First-principles data

Crystal  Symmetry  Case  Theory  Remark  Calculated Eg [eV]  lab value
SmScSi  I4/mmm  -  hybrid DFT (HSE06)  -  0.00  -
AuCu2Zn(100) surface  I-4m2  3.8 Å film  HSEsol  -  0.00  -
Sr2Ni4GeSi  P-3m1  (10-10) surface, 10.5 Å film  hybrid DFT (HSE06)  -  0.00  -
FeNi5Ga2  I4/mmm  (100) surface, 5.5 Å film  hybrid DFT (HSE06)  -  0.00  -
Ba2ZnAl2(010) surface  Immm  13.7 Å film  DFT (PBEsol)  -  0.00  -
Nb2SnPb3  Fdd2  -  hybrid DFT (HSE06)  -  0.00  -
In2SbSe  C2/m  -  BEEF-vdW  -  0.00  -
PtGaS  P2_1  -  hybrid DFT (HSE06)  -  0.61  -
Mg4Ga2N  I4_1/amd  -  hybrid DFT (HSE06)  -  0.00  -
Ba2ThS6(100) surface  P4_2/nmc  5.5 Å film  HISS  -  3.44  bulk Ba2ThS6 (P42/nmc): band gap 2.46 eV (optical measurement)
MnCr2WO8(010) surface  Cmmm  9.6 Å film  hybrid DFT (HSE06)  not the ground state; doubtful  0.54  -
V2SeS3H2  Pm  -  optB88-vdW  -  0.87  -